Ti4PtS10 (space group No. 12) | MS0 | calculated band-gap energy: 0.57 eV
CoCr2Se4 (space group No. 12), +1.5% biaxial strain in the (001) plane | PBEsol | average DOS within approximately ±0.2 eV of the Fermi level: 0.429 states/eV per atom | spin polarization near the Fermi level: 55.49 % | largest atomic spin magnetic moment: 2.844 μ_B | strain-induced change in total energy: 3.186 meV atom⁻¹ | average in-plane normal stress (+ tensile, − compressive): 2.072 GPa
RuCoNiAl3 (space group No. 164), P-3m1 order with 0% unlike pairs | LDA (remark: doubtful: it includes the strain energy of another functional's geometry) | energy difference ΔE with respect to the P3m1 ordered configuration: 1.209 meV atom⁻¹
AlZr4In5 (space group P4/mmm) | HSE06 (remark: doubtful: it includes the strain energy of another functional's geometry) | E_f: -0.27 eV atom⁻¹
YNiSn2 (space group Cmcm) | MACE-MPA-0 (machine-learned potential) | E_f: -0.52 eV atom⁻¹
Mg2TaSe3 (space group No. 164) | HSE06 | calculated band-gap energy: 0.00 eV
V2W3O12 (space group Pbcn) | AM05 | total magnetic moment per atom: 0.24 μB/atom
TaW2S6 (space group No. 8), -0.8% uniaxial strain along [010] | r2SCAN+D3(BJ) | lattice constant a: 12.30 Å | unit-cell parameter b: 3.204 Å | lattice parameter c: 9.624 Å | crystallographic density Dx: 7.513 g cm⁻³ | mean nearest-neighbour (NN) spacing: 2.411 Å | shortest center-to-vertex distance in the Ta coordination polyhedron: 2.432 Å
Ag3ZrSe4 (space group No. 7) | HSE06 (remark: doubtful: it includes the strain energy of another functional's geometry) | energy difference ΔE with respect to the Fmm2 ordered configuration: 25.00 meV atom⁻¹
C5H8BrIN2OTe (space group No. 2) | r2SCAN+D3(BJ) | E_f: -0.29 eV atom⁻¹
Ru13Sn3 (space group Pm-3m), on the lattice of Fe13Sn3 | PBEsol | average DOS within approximately ±0.4 eV of the Fermi level: 1.374 states/eV per atom | spin polarization near the Fermi level: -3.60 % | largest atomic spin magnetic moment: 0.926 μ_B
CdO (space group P63mc), at 8 GPa | r2SCAN0 | calculated band-gap energy: 1.88 eV; vs expt.: CdO (phase not stated) at ambient pressure: band gap = 0.84 eV (100 K, indirect, thermoreflectance)
YLuO3 (space group No. 62), +1.5% biaxial strain in the (100) plane | PBE0 | calculated minimum direct band gap: 6.602 eV
Au5Zn3 (space group No. 123), +1.5% biaxial strain in the (001) plane | HSE03+SOC | average DOS within approximately ±0.2 eV of the Fermi level: 0.202 states/eV per atom
titanium carbide (TiC) (space group No. 194) | PET-MAD-S 1.6 (machine-learned potential) | shear modulus (VRH average): 154.2 GPa | aggregate Young's modulus Y (VRH): 378.1 GPa | E − E_rocksalt: 478.0 meV atom⁻¹ | νH: 0.226 | polycrystalline longitudinal sound velocity: 9.706 km/s | transverse sound velocity vt of the polycrystalline aggregate: 5.775 km/s; vs expt.: TiC (Fm-3m): shear modulus = 193.1 GPa, Poisson's ratio = 0.189, longitudinal speed of sound = 10.12 km/s (ceramic, ultrasonic pulse-echo), transverse speed of sound = 6.1 km/s (ceramic, 96% dense, pulse-echo ultrasonic); TiC (rocksalt, Fm-3m): Young's modulus = 430 GPa
CuScS2 (space group No. 122) | PBEsol | incompressibility: 78 GPa
Co7Al (space group No. 225), +1.5% biaxial strain in the (001) plane | MEAM (force field) | cell volume per atom: 12.0 Å³/atom
C7H3F2N (space group No. 11) | r2SCAN+rVV10+SOC | cell volume per atom: 11.1 Å³/atom; vs expt.: volume = 11.80 Å³/atom (172 K, diffraction)
Rb2RuF6 (space group No. 164) | PBEsol | cell volume per atom: 16.2 Å³/atom
TiAuAl (space group No. 194), +1.5% biaxial strain in the (10-10) plane, other dimensions held | HSE06 | average DOS within approximately ±0.2 eV of the Fermi level: 0.574 states/eV per atom | strain-induced change in total energy: 7.001 meV atom⁻¹ | average in-plane normal stress (+ tensile, − compressive): 4.555 GPa
BaPrAlO4 (space group No. 42) | PBEsol+SOC | largest atomic spin magnetic moment: 1.858 μ_B | largest magnitude of the atomic orbital moment μL: 1.473 μ_B
Ba4NiAsO8 (space group No. 65), on the lattice of Ba4NiSbO8 | PBEsol+DMFT | maximum long-time d-shell magnetic moment in the paramagnetic phase: 1.088 μ_B | max. instantaneous d moment: 1.413 μ_B
delafossite silver indium oxide | PBEsol | elastic stiffness constant C33: 317.0 GPa | elastic stiffness constant C44: 11.20 GPa | νH: 0.384
indium arsenide (InAs) (space group No. 186), on the lattice of InSb | r2SCAN | incompressibility: 17 GPa; vs expt.: unstrained InAs (zincblende, F-43m): bulk modulus = 57.9 GPa
IrCu4 (space group No. 71) | r2SCAN | calculated band-gap energy: 0.00 eV
Y8AsPS4 (space group Amm2) | r2SCAN | crystallographic density Dx: 4.828 g cm⁻³ | mean nearest-neighbour (NN) spacing: 2.702 Å | lattice constant a: 13.15 Å | unit-cell parameter b: 3.890 Å | lattice parameter c: 12.72 Å | mean distance between the Y site and its first-shell neighbors: 2.814 Å
In4NAsSb2 (space group No. 156) | PET-OMat-S (machine-learned potential) | lowest Γ-point phonon frequency excluding acoustic modes (imaginary reported as negative): 21.71 cm-1
Cs2CuIrCl6 (space group No. 225) | PBEsol | E_f: -1.11 eV atom⁻¹
TiAu3 (space group No. 59) | r2SCAN | cell volume per atom: 16.9 Å³/atom
GeBr3 (space group No. 148) | mTASK | calculated minimum direct band gap: 4.060 eV
BiGaO2S (space group No. 99) | HSE06 | E_f: -1.25 eV atom⁻¹
CeFeSi (space group P4/nmm), +0.75% biaxial strain in the (001) plane | PBEsol | out-of-plane strain ε⊥ for the (001) orientation: -0.505 %